omega-titanium (uniaxial [0001] strain of +0.75%) was studied in GFN1-xTB (tight binding) (remark: without LO-TO splitting), where its maximum zone-center phonon frequency (no LO-TO splitting) equals 283 cm⁻¹.

Within evGW0@r2SCAN, KCaCoH₆ (F-43m, #216) is found to have a calculated minimum direct band gap of 3.991 eV.

Hf4AgZnN2 (P-6m2) was studied in r²SCAN, where its density of electronic states g(E) within roughly 0.2 eV on either side of the Fermi level equals 0.419 states/eV per atom.

Ca₂Pd₃Si (R-3m, #166) was studied in GGA-PBEsol, where its second-order elastic constant C33 equals 198.3 GPa, its second-order elastic constant C44 equals 25.85 GPa, its νH equals 0.325, its isotropic aggregate VP equals 4.972 km/s, its vt (polycrystal) equals 2.530 km/s and its Debye temperature from elastic constants equals 323.6 K.

WN2 (P-6m2) was studied in optB86b-vdW, where its volume per atom equals 10 Å³/atom. As measured, WN2 (R-3m) has a volume of 13.18 Å³/atom (diffraction).

lithium indium sulfide (R-3m, #166) was studied in v2-sregTM, where its electron effective mass m* equals 0.48 mₑ.

W4S5Se3 (P3m1) (at 1 GPa) was studied in GFN1-xTB (tight binding), where its frequency of the lowest Γ-point optical mode (negative values denote imaginary frequencies) equals 17.68 cm⁻¹.

Within MACE-MPA-0 (machine-learned potential), MnZn₂CoSe₄ (P-42m, #111) (uniaxial [001] strain of -0.75%) (remark: doubtful: it relaxed to a cell whose proportions differ from the given one's by over 8%) is found to have a volume per atom of 23 Å³/atom.

Within LDA, ZrVWSi₆ (Fmm2, #42) is found to have a ΔHf of -0.4 eV atom⁻¹.

dicesium plutonium hexachloride (P-3m1, #164) (+0.8% biaxial strain parallel to (11-20)) was studied in GGA-PBEsol, where its net magnetic moment μ equals 0.4 μB/atom.

Within GGA-PBEsol, Li2SOH2 (Pmn21) is found to have an εs of 8.

Within HSE03, Hf₃BN₂ (Immm, #71) (-2.25% biaxial strain parallel to (001)) is found to have a density of electronic states g(E) within roughly 0.2 eV on either side of the Fermi level of 0.195 states/eV per atom, a strain energy per atom of 22.45 meV per atom and a mean in-plane stress σ∥ (positive = tensile) of -13.36 GPa.